Within LDA, cubic CdSrCs₂Cl₆ [No. 225] (+1.6% biaxial strain in the (110) plane) is found to have a calculated band gap of 3.71 eV.

monoclinic NiLa [No. 12] was studied in PET-OMat-S (machine-learned potential), where its volume equals 26.2 Å³ per atom.

Within PBEsol+DMFT, trigonal Al₂Fe₇ [No. 164] is found to have a largest lasting moment of a d shell in the paramagnet of 2.293 μB and a largest instantaneous moment of a d shell of 2.593 μB.

ScGaAl2N4 [P2/m] was studied in mBJ, where its electron effective mass equals 0.61 electron masses.

Cs2TeCl4I2 [I4/mmm] (at 1.5 GPa) was studied in HSE06, where its calculated band gap equals 2.11 eV.

Within PBEsol, hexagonal AlRuMg₂ [No. 194] is found to have a volume of 17.4 Å³ per atom.

Ta2CrIr [P4/mmm] (at 8 GPa) was studied in HSE06, where its calculated band gap equals 0.00 eV.

hexagonal Ag₅Sr [No. 191] (+3% biaxial strain in the (11-20) plane, other dimensions held) was studied in PBEsol, where its lowest optical phonon at the zone centre (negative if imaginary) equals 42.65 cm⁻¹.

Within rev-vdW-DF2, orthorhombic SnNi₂Zr₂ [No. 65] (+1.5% biaxial strain in the (010) plane) is found to have a volume of 17.9 Å³ per atom. Experiment gives unstrained SnNi2Zr2 (P4/mbm) a volume of 17.05 Å³/atom (diffraction).

Within r2SCAN, monoclinic Ca₂O₂Cl₃ [No. 12] is found to have a formation energy of -2.09 eV per atom.

rhombohedral SnSb₂Te₄ [No. 166] (+2.4% biaxial strain in the (0001) plane, other dimensions held) was studied in LDA, where its lowest optical phonon at the zone centre (negative if imaginary) equals 34.62 cm⁻¹.

tetragonal LiPtTi₄ [No. 123] (-2.4% biaxial strain in the (110) plane) was studied in r2SCAN, where its strain normal to the (110) plane equals 1.687 %.